DFT results

Crystal & Space group & Case & Functional & Remark & Cell volume per atom [Å³ per atom] & experiment \\
\hline
In1 Ir1 Li2 & I4/mmm & - & AM05 & - & 15.0 & In1 Ir1 Li2 (Fm-3m): volume 17.01 Å³/atom (diffraction) \\
S1 Se1 Sn1 Zn1 & P6_3mc & -0.5% (0001) biaxial strain & rev-vdW-DF2 & - & 26.5 & - \\
Br3 Cs1 Mn1 & P6_3/mmc & -1% (0001) biaxial strain & PBEsol & not the ground state & 31.0 & unstrained Br3 Cs1 Mn1 (P63/mmc): volume 32.76 Å³/atom (diffraction) \\
NiMoSb2 & P63/mmc & - & MACE-MPA-0 (machine-learned potential) & - & 18.7 & - \\
mu-Nb7Ni6 & - & under 10 GPa pressure & PBEsol & - & 13.4 & - \\
C1 Ga1 W2 & P6_3/mmc & - & MS1 & - & 13.1 & - \\
In2 O5 Se1 Sr3 & P4/mmm & - & SevenNet-0 (machine-learned potential) & - & 18.1 & - \\
Au1 Cd3 Cu2 Mg2 & C222 & - & SevenNet-l3i5 (machine-learned potential) & - & 17.8 & - \\